Simulation summary

Compound, Space group, System, Functional, Mean atomic volume [A^3/atom], experimental value
rhombohedral CaSnS₂, R3̄m, -, rSCAN, 24.1, -
trigonal ScInAlN₃, P3m1, -1.5% biaxial strain in the (10-10) plane, LDA, 10.3, -
cubic ScNiP, F4̄3m, -, WC, 14.8, -
CuPt-ordered InGaSb2, R3m, at 3 GPa, LDA, 29.2, -
cubic CsPbBr3, Pm-3m, -, PBE, 43.9, volume = 40.45 Å³/atom (diffraction)
orthorhombic Cd₂SSe, Pmc2₁, Pmc21 order with 25% unlike pairs, BLYP, 29.6, -
orthorhombic TiNbO₄, Cmmm, -, PBEsol, 11.0, -
hexagonal WMoS₂Se₂, P6̄m2, -3% biaxial strain in the (0001) plane, PBE+D3(BJ), 17.6, -
tetragonal YNbO₄, P4̄m2, -, SevenNet-0 (machine-learned potential), 11.7, YNbO4 (C2/c): volume = 12.36 Å³/atom (diffraction)
Ru, -, -1.5% biaxial strain in the (10-10) plane, EAM (force field), 13.4, unstrained Ru (P63/mmc): volume = 13.55 Å³/atom (diffraction)
hexagonal Ta₂MoN₃, P6̄m2, at 4 GPa, PET-OMAD-S (machine-learned potential), 10.3, -
simple cubic Sn, -, -, PBEsol, 27.9, "Sn (I41/amd): volume = 27.06 Å³/atom (298 K, diffraction)"
trigonal CuHfN₂, P3m1, -, PBE, 11.9, -
tetragonal MnFeNi₆, P4/mmm, -, LDA, 10.3, -
alpha-LiAlO₂, -, -2.4% biaxial strain in the (0001) plane, PBE, 7.9, unstrained LiAlO2 (P41212): volume = 10.52 Å³/atom (diffraction)
orthorhombic Pb₃HfTi₂O₉, Cmmm, -, LDA, 12.4, -
calcite-type FeCO₃, -, -3% uniaxial strain along [1-100], PBEsol, 9.3, unstrained FeCO3 (R-3c): volume = 9.75 Å³/atom (diffraction)
B-V₂O₅, -, -, PBEsol, 10.1, "V2O5 (Pmmn): volume = 12.80 Å³/atom (292 K, diffraction)"
rhombohedral ScYO₃, R32, -, PBEsol, 12.9, -
trigonal AuCuSnBi, P3m1, -, PBEsol, 21.7, -
orthorhombic WMoN₂, Pmma, +3% uniaxial strain along [010], r2SCAN, 10.2, -
rhombohedral Sn₅S₃Se₂, R3̄m, -, MACE-MPA-0 (machine-learned potential), 26.1, -
rhombohedral LuMo₆S₈, R3̄, -1.2% biaxial strain in the (0001) plane, LDA, 16.7, -
InGaN2, Cm, -, PET-MAD-S 1.6 (machine-learned potential), 13.3, -